Calculated properties

At the AM05 level, a neutral Cu vacancy (next to 4 Al and 8 Cu) in Cu3Al (Pmmm) (32-atom cell) shows a D(E) averaged from about 0.4 eV below to about 0.4 eV above EF of 0.289 states/eV per atom.
At the HSE06@PBE level, the (0001) surface of GaAlO3 (R-3) (13.3 Å film) shows a calculated E_gap of 5.57 eV. In experiments on GaAlO3 (alloy, R-3c), the band gap is 6.45 eV (film, XPS energy-loss onset).
At the DFT-PBEsol level, the (101) IrZr2 surface (No. 140) (10.6 Å film) shows a D(E) averaged from about 0.2 eV below to about 0.2 eV above EF of 1.163 states/eV per atom.
According to r²SCAN+D3(BJ)-ATM, neutral H_i in trigonal Se (No. 154) (27-atom cell, from the pure elements) (remark: doubtful: it relaxed to a cell whose proportions differ from the given one's by over 8%) has an E_f of 0.87 eV.
At the MACE-MPA-0 (machine-learned potential) level, Ni2CoGe6 (No. 71) shows an arithmetic mean of the Voigt and Reuss shear moduli of 38.80 GPa, a modulus of elasticity (Hill average) of 105.1 GPa, a Γ-point frequency of the computational cell's topmost phonon branch of 219.3 cm⁻¹, a Poisson's ratio νH in the Hill approximation of 0.354, a longitudinal sound velocity vl (polycrystalline) of 4.886 km s⁻¹ and a polycrystalline transverse sound velocity of 2.324 km s⁻¹.
At the DFT-PBEsol level, a neutral In vacancy (site 1 of 6) in In2PAs (Pmm2) (24-atom cell) shows a calculated energy separation between the highest filled and lowest empty states of 0.000 eV and a calculated width of the largest electronic gap close to EF of 0.202 eV.
At the DFT-PBEsol level, neutral Ta_Ge in Ti3TaSi3Ge (No. 25) (32-atom cell, from the pure elements) (remark: doubtful: it includes the strain energy of another functional's geometry) shows an E_f of 0.92 eV.
At the DFT-PBEsol level, the (100) surface of tetragonal WO3 (P4/ncc) (7.9 Å film) shows a surface energy of 0.91 J/m^2.
According to DFT-PBEsol, the (001) CrB surface (No. 63) (21.7 Å film) (remark: doubtful: differences from other cells or methods may come from unequal k-meshes, smearings or other settings) has a maximum spin magnetic moment on a single atom of 1.051 μ_B.
At the DFT-PBEsol level, the (110) GaIrLi2 surface (No. 216) (6.3 Å film) shows a work function Φ of 3.80 eV.
According to LAK, the (100) GaRu2P surface (No. 4) (14.3 Å film) has a work function Φ of 4.50 eV.
At the HSE06@PBE level, neutral Sn_Si (site 1 of 2) in ordered Sn0.5Ge1.5SiN4 (No. 6) (28-atom cell) shows a calculated width of the largest electronic gap close to EF of 3.193 eV and a calculated energy separation between the highest filled and lowest empty states of 3.193 eV.
According to SevenNet-0 (machine-learned potential), Si_Sb (next to 1 B) in ordered In1.5Al0.5BSb3 (No. 3) (1 in 12) has a substitutional energy of 0.38 eV.
At the rev-vdW-DF2 level, ZrNb2TaSi8 (C222) shows a D(E) averaged from about 0.4 eV below to about 0.4 eV above EF of 0.300 states/eV per atom.
According to DFT-PBE, F substituting for O in SnSiO4 (I-4) (5% F) has a total magnetic moment per cell of 1 μ_B and a maximum spin magnetic moment on a single atom of 0.692 μ_B.
According to DFT-PBEsol, Sc3B5As8 (No. 6) has a mean atomic volume of 16.4 Å3/atom.
At the PET-OMat-S (machine-learned potential) level, the (11-20) surface of InScSe3 (P63/mmc) (6.5 Å film) shows a surface energy of 0.34 J/m^2.
According to DFT (LDA), TiNbSr2O6 (No. 123) has a D(E) averaged from about 0.4 eV below to about 0.4 eV above EF of 0.201 states/eV per atom.
At the PBE+D3(BJ) level, a two-dimensional (2D) nanosheet of CuSe (No. 129) (2 layers) shows a mean nearest-neighbour (NN) spacing of 2.429 Å, a thickness between the outermost atoms of 8.547 Å and a mean interlayer spacing ⟨d⟩ of 5.357 Å.
According to DFT-PBE, Al substituting for Sn in SnGe (F-43m) (1 in 16) (remark: doubtful) has a D(E) averaged from about 0.4 eV below to about 0.4 eV above EF of 0.125 states/eV per atom.
According to EAM (force field), Mo5W2 (No. 166) has a lowest optical phonon frequency at Γ (imaginary shown as negative) of 149.9 cm⁻¹.
At the SevenNet-0 (machine-learned potential) level, ordered Hf1.5Zr0.5WN3 (No. 146) shows a mean atomic volume of 11.2 Å3/atom.
At the PBE+D3(BJ) level, SnTiSe4 (No. 10) shows a mean interlayer spacing ⟨d⟩ of 5.823 Å.
According to DFT-PBEsol, a neutral F vacancy in CaF2 (Fm-3m) (24-atom cell) has a total magnetic moment per cell of 1 μ_B and a maximum spin magnetic moment on a single atom of 0.030 μ_B.
According to DFT-PBEsol, N_O (site 1 of 6) in ordered In0.5Ga1.5O3 (No. 8) (5.56% N) has a lattice constant a of 11.37 Å, a unit cell dimension b of 3.165 Å, a c of 6.684 Å, a ⟨dNN⟩ (dopant site, 3-fold coordination) of 1.895 Å and a volume change per atom of -1.396 %.
At the DFT-PBE level, Zr_Nb in NbTaHfC3 (No. 156) (1 in 4) shows a lattice constant a of 3.218 Å, a c of 7.886 Å, a ⟨dNN⟩ (dopant site, 6-fold coordination) of 2.298 Å and a volume change per atom of 1.117 %.
According to r²SCAN+rVV10, Hf_Sc in InSc2YN4 (No. 139) (1 in 8) (remark: doubtful: it includes the strain energy of another functional's geometry) has a substitutional energy of 0.32 eV.
At the DFT-PBE level, NbWMoVO8 (No. 47) (remark: doubtful: it includes the strain energy of another functional's geometry) shows a formation energy per atom of -2.11 eV/atom.
At the DFT-PBEsol level, neutral Ge_Hg in stannite HgCu2GeS4 (No. 121) (under +1.5% of biaxial strain in the (001) plane, 32-atom cell) shows an average displacement of first-nearest-neighbor atoms away from the defect site of 0.027 Å and a displacement d_max of the most displaced host atom of 0.027 Å.
According to DFT-HSE06, Ni_Li (4-fold site) in Li4NI (No. 166) (25% Ni) has a calculated energy separation between the highest filled and lowest empty states of 0.000 eV, a total magnetic moment per cell of 1 μ_B and a maximum spin magnetic moment on a single atom of 0.856 μ_B.
At the DFT-r2SCAN level, neutral Te_Se in Hg2CdSeTe2 (No. 156) (24-atom cell, from the pure elements) shows an E_f of 0.23 eV.
At the DFT (LDA) level, the (11-20) surface of NaNbO3 (R3c) (11.0 Å film) shows a CBM depth below vacuum of 4.25 eV.